* Sr8SnPbO12 (R-3), -1% uniaxial strain along [11-20]: GGA-PBEsol lowest photon energy hν with α ≥ 10 μm⁻¹ 3.253 eV, 589 nm reflectivity 13.91 %, refractive index n (λ = 589 nm) 2.190, imaginary part of the refractive index at 589 nm 0.000, refractive index n (λ = 193 nm) 2.256, imaginary part of the refractive index at 193 nm 0.816
* La2SnI2 (R-3m): optPBE-vdW volume per atom 41.4 Å^3/atom
* AgSbSeS (R3m): r²SCAN volume per atom 22.5 Å^3/atom
* Ti5C4 (I4/m), on the lattice of Ti5N4: TM DOS within ~0.2 eV of EF 0.268 states/eV per atom
* BaCa3O4 (#221): rSCAN heat of formation -2.88 eV/atom
* LuSeH (#187): BEEF-vdW computed energy gap 1.64 eV
* MoTaS4 (#59): rVV10 incompressibility 56 GPa
* Sc4ZrFe5 (#123), at 6 GPa: GGA-PBEsol volume per atom 14.1 Å^3/atom
* Nb2Si3C5 (#119): GGA-PBEsol volume per atom 11.8 Å^3/atom
* TeBr (#2): rev-vdW-DF2 (remark: doubtful: it relaxed to a cell whose proportions differ from the given one's by over 8%) volume per atom 33.2 Å^3/atom
* Y2Ir6B (#225), +2% biaxial strain in the (001) plane, other dimensions held: r²SCAN average distance from each atom to its closest neighbor 2.320 Å, shortest B nearest-neighbour distance 2.129 Å, maximum distance from B to its first-shell neighbors 2.158 Å
* C6H6INO (#4): rVV10 volume per atom 11.3 Å^3/atom
* Zr2S (#194): PET-MAD-S 1.6 (machine-learned potential) volume per atom 20.4 Å^3/atom
* MgZn2O3 (#156): GGA-PBEsol (remark: doubtful) orientationally averaged electronic relative permittivity εr,∞ 4.325, n_avg (long-wavelength limit, mean over directions) 2.080
* Y2Cr2C3 (#12): LDA DOS within ~0.2 eV of EF 0.669 states/eV per atom
* Pb2RuTaO6 (#123): LDA (remark: doubtful: the smearing may have much effect on the result) DOS within ~0.2 eV of EF 0.460 states/eV per atom, largest single-site spin moment (m_max) 0.001 Bohr magnetons
* Li2Ti7Nb6O30 (#143), -4.5% uniaxial strain along [1-100], other dimensions held: LDA computed direct band gap 2.459 eV
* YCo (#194), on the lattice of YRu: rev-vdW-DF2+SOC DOS within ~0.2 eV of EF 0.686 states/eV per atom, largest single-site spin moment (m_max) 0.885 Bohr magnetons, largest magnitude of the atomic orbital moment μL 0.034 Bohr magnetons
* Zn2GeO4 (R-3), -3% uniaxial strain along [0001]: rigid-ion Morse (force field) lowest optical phonon frequency at Γ (imaginary shown as negative) 74.34 cm⁻¹
* Sr2Pd3AuBi4 (#115): LDA computed energy gap 0.00 eV
* C4H9NS3 (P212121): r2SCAN+D3(BJ) volume per atom 11.9 Å^3/atom
* CuCNS (P63mc), -3% uniaxial strain along [11-20]: DD-r2SCANH computed direct band gap 4.191 eV; vs observed: CuCNS (rhombohedral beta-CuCNS, R3m): smallest direct gap 3.84 eV (film, UV-vis absorption)
* Cd2Hg4Se3Te3 (#156): GGA-PBEsol incompressibility 46 GPa
* VCu3 (#194): HSE (remark: not the ground state) volume per atom 13.2 Å^3/atom